Task: estimate the HSE06@PBE result for the (10-10) surface of MgLiP (P-62m) (11.3 Å film).
Answer: calculated minimum direct energy gap 1.530 eV

Experimentally, bulk CsCdBr3 (P63/mmc) has an optical gap of 4.1 eV (experimental value quoted from earlier work).
Q: What does DFT (LDA) give for the (10-10) surface of CsCdBr3 (P63/mmc) (19.8 Å film)?
A: The calculated minimum direct energy gap is 2.766 eV.

As measured, GaTe (P63/mmc) has a smallest direct gap of 1.45 eV (film, optical transmission).
Q: What does HSE06@PBE give for an isolated sheet of GaTe (R3m) (layer count 2)?
A: The calculated minimum direct energy gap is 1.819 eV.

When GeO2 (P3121) is measured, the band gap is 6.6 eV (hexagonal, quartz type).
Task: estimate the HSE06@PBE result for α-quartz GeO2.
Answer: calculated minimum direct energy gap 4.935 eV

Task: estimate the DFT-PBEsol result for ordered Hf0.5Ti0.5O2 (I41/amd).
Answer: calculated minimum direct energy gap 3.636 eV

When bulk GaAs (zincblende, F-43m) is measured, the band gap is 1.43 eV.
Q: What does DFT (LDA) give for a (110)-oriented surface of GaAs (18.3 Å slab)?
A: The calculated minimum direct energy gap is 0.492 eV.

As measured, CdO (Fm-3m) has a smallest direct gap of 2.26 eV (polycrystal, optical, degenerate n-type, annealed at 900 C, Burstein shifted, photocurrent spectroscopy).
Task: estimate the DFT-r2SCAN result for a (001)-oriented surface of rock-salt CdO (14.1 Å slab).
Answer: calculated minimum direct energy gap 1.486 eV

Task: estimate the DFT-PBEsol result for a (11-20)-oriented surface of CdZn2SeTe2 (P3m1) (6.4 Å slab).
Answer: calculated minimum direct energy gap 1.703 eV

Task: estimate the DFT (LDA) result for a sheet of WMoS2Te2 (Cm) (1 layer).
Answer: calculated minimum direct energy gap 1.297 eV

Task: estimate the DFT-HSE06 result for ordered Sc0.5Al0.5N (P4/mmm).
Answer: calculated minimum direct energy gap 1.821 eV

In experiments on MgGeN2 (Pna21), the band gap is 4.28 eV (film, optical transmittance).
Q: What does DFT-PBE give for the (010) surface of orthorhombic MgGeN2 (Pna21) (10.0 Å film)?
A: The calculated minimum direct energy gap is 2.068 eV.

Task: estimate the DFT-HSE06 result for a (001) film of TiO2 (about 14 Å thick, with S for the outermost O).
Answer: calculated minimum direct energy gap 3.344 eV